DFT results

SevenNet-0 (machine-learned potential) predicts that Li3AsO4 (I4/mmm) (remark: without LO-TO splitting) has a maximum zone-center phonon frequency (no LO-TO splitting) of 720 1/cm. In experiments on Li3AsO4 (Pnma), the highest zone-centre phonon is 888 cm⁻¹ (powder, infrared absorption).
r2SCAN gives Ta3VO10 (Pm) (+1.6% biaxial strain in the (001) plane) a distance from vanadium to the furthest atom in its first coordination sphere of 1.749 angstrom and an out-of-plane strain ε_⊥ for the (001) orientation of -1.364 %.
SevenNet-l3i5 (machine-learned potential) predicts that Cu₂S (Fm-3m, #225) has an average volume per atom of 14 Å^3/atom. As measured, Cu2S (P43212) has a volume of 15.02 Å³/atom (diffraction).
rev-vdW-DF2 predicts that ordered SnS₀.₅Se₀.₅ (Amm2, #38) (-3% biaxial (001) strain at constant perpendicular cell length) has an average nearest-neighbour interatomic distance of 2.692 angstrom, a shortest Sn–X distance (X in the first shell) of 2.627 angstrom and a distance from tin to the furthest atom in its first coordination sphere of 2.897 angstrom.
LDA gives wurtzite GaN (+3.6% biaxial (0001) strain at constant perpendicular cell length) a calculated band-gap energy of 1.2 eV. Measurements on unstrained GaN (hexagonal, P63mc) find a band gap of 3.44 eV (298 K).
HSE03 gives hexagonal graphite (C) (biaxial ε_∥ = +1%, (0001) plane) a calculated band-gap energy of 0.0 eV. Experiment gives unstrained C (graphite, P63/mmc) a band gap of 0.0 eV (0 K).
PET-MAD-S 1.6 (machine-learned potential) gives LuO₆Sr₂V (P4/mmm, #123) a shear modulus (VRH average) of 82.15 GPa, an isotropic Young's modulus in the Voigt–Reuss–Hill (VRH) scheme of 205.8 GPa, a second-order elastic constant C11 of 285.1 GPa, a second-order elastic constant C12 of 68.68 GPa, a second-order elastic constant C13 of 53.71 GPa and a second-order elastic constant C33 of 324.2 GPa.
EAM (force field) gives CoPdPt2Ni4 (Pmmm) (remark: without LO-TO splitting) a maximum zone-center phonon frequency (no LO-TO splitting) of 273 1/cm.
PBEsol gives 2H-AlP (P = 0.5 GPa) a relative volume variation of -0.568 %.
PBE+D3(BJ) predicts that CdCl₂ (R-3m, #166) (biaxial ε_∥ = +2%, (0001) plane) (remark: doubtful) has a hole eff. mass (directional harmonic avg.) of 1.391 m₀.
PBE predicts that GeTiW (P-62m, #189) has an average volume per atom of 16 Å^3/atom.
PBEsol gives MoN₂V (R-3m, #166) a density ρ of 7.908 g/cm3, an average nearest-neighbour interatomic distance of 2.069 angstrom, a unit-cell edge length a of 2.918 angstrom, a c lattice constant of 14.94 angstrom and an average nearest-neighbor distance at the 6-coordinate V site of 2.041 angstrom.
optB88-vdW gives body-centered cubic Rb an average volume per atom of 85 Å^3/atom. Experiment gives it a volume of 88.56 Å³/atom (90 K, diffraction).
PBEsol predicts that AuIrLi (Imma, #74) ([100] axis strained uniaxially by -2.4%) has a unit-cell edge length a of 4.757 angstrom, a b-axis length of 5.450 angstrom, a c lattice constant of 7.877 angstrom, a density ρ of 12.88 g/cm3, an average nearest-neighbour interatomic distance of 2.646 angstrom and a shortest Ir–X distance (X in the first shell) of 2.379 angstrom.
r2SCAN gives ZrSi2 (Fm-3m) an average volume per atom of 21 Å^3/atom. As measured, ZrSi2 (Cmcm) has a volume of 16.71 Å³/atom (diffraction).
MACE-MPA-0 (machine-learned potential) gives GeNi₂ZnZr₂ (Amm2, #38) a formation energy of -0.5 eV atom⁻¹.
HSE06 gives a 2D form of CdI₂ an E_vac − E_CBM of 3.6 eV.
PBEsol gives Cs₄S₃SnTe (Imm2, #44) (Cm site ordering, fraction of unlike pairs = 33%) an average volume per atom of 40 Å^3/atom.
PBEsol predicts that a sheet of WMoO6 has a calculated minimum vertical band gap of 2.268 eV.
r2SCAN predicts that ordered CdS₀.₆Se₀.₄ (R3m, #160) has a calculated band-gap energy of 1.1 eV.
PBE predicts that Ge₂N₂O (Cmc2₁, #36) (biaxial ε_∥ = +1.2%, (100) plane) has a calculated band-gap energy of 2.4 eV.
PBEsol predicts that a 2D form of ordered In₀.₇₅Ga₀.₂₅S (biaxially strained in plane by -1%) (remark: doubtful) has a shortest Ga–X distance (X in the first shell) of 2.344 angstrom.
PBE gives CrS₄V (P2/m, #10) (biaxial ε_∥ = +2%, (001) plane) a magnetization M of 0.3 μB/atom.
MACE-MPA-0 (machine-learned potential) predicts that LuTaO4 (P-4m2) (remark: without LO-TO splitting) has a maximum zone-center phonon frequency (no LO-TO splitting) of 657 1/cm.
r2SCAN gives Pb₆SeTe₅ (P-3m1, #164) ([11-20] axis strained uniaxially by -1%) a unit-cell edge length a of 4.576 angstrom, a c lattice constant of 22.53 angstrom, a density ρ of 8.017 g/cm3, an average nearest-neighbour interatomic distance of 3.220 angstrom, a shortest Se–X distance (X in the first shell) of 3.120 angstrom and a distance from selenium to the furthest atom in its first coordination sphere of 3.136 angstrom.
r²SCAN+D3(BJ) gives wurtzite GaAs (P63mc) a second-order elastic constant C33 of 170.6 GPa, a second-order elastic constant C44 of 38.25 GPa, a ν_VRH of 0.246, an empirical-model Hv of 7.103 GPa, a polycrystalline longitudinal sound velocity of 5.123 km/s and a v_t (polycrystal) of 2.974 km/s. When GaAs (F-43m) is measured, the Poisson's ratio is 0.24, the Knoop hardness is 7.35 GPa (Knoop microindentation), the longitudinal speed of sound is 5.24 km/s and the transverse speed of sound is 3.35 km/s (single crystal, 300 K, piezoelectrically active shear mode).
optB88-vdW predicts that TiWAs2 (Imm2) (+1% biaxial strain in the (010) plane) has a strain energy of 2.419 meV per atom and a direction-averaged in-plane stress σ_ip (positive for tension) of 2.295 GPa.
PBEsol gives As₂CCa₃Ti (P-6m2, #187) (P = 1 GPa) (remark: not the ground state) an electronic density of states near the Fermi level (within about 0.2 eV) of 0.571 states/eV per atom, a spin polarisation of the electronic states near the Fermi level of 11.30 % and a maximum atom-resolved spin moment of 0.893 Bohr magnetons.
PBE0@PBE predicts that K₂PtSSe (Pmmm, #47) (biaxial ε_∥ = -1.6%, (001) plane) has a calculated minimum vertical band gap of 3.424 eV.
PBEsol predicts that ordered Sn₂.₅Ge₀.₅C₂ (R3m, #160) has a density ρ of 6.556 g/cm3, an average nearest-neighbour interatomic distance of 2.233 angstrom, a unit-cell edge length a of 3.522 angstrom, a c lattice constant of 50.53 angstrom and an average first-shell bond length around the Sn site of 2.173 angstrom.
MACE-MPA-0 (machine-learned potential) gives Mg₂NbO₆Sc (P4/mmm, #123) an average volume per atom of 13 Å^3/atom.
PBE+U gives BiFe₃Li₄O₈ (R-3m, #166) a maximum atom-resolved spin moment of 4.250 Bohr magnetons.